Calculated properties

Within a Pourbaix diagram (r²SCAN+U, with tabulated energies of ions and oxides), CuCo3O6 (R32) (pH: 7) is found to have an aqueous decomposition free energy ΔG_pbx at 1.23 V and pH 7 of 0.08 eV atom⁻¹, a dissolved plus gaseous atom fraction on an O- and H-free basis (pH = 7, E = 1.23 V) of 0.0 % and a volume of O-bearing solid corrosion products normalized to the volume of material consumed (pH 7, 1.23 V) of 1.0.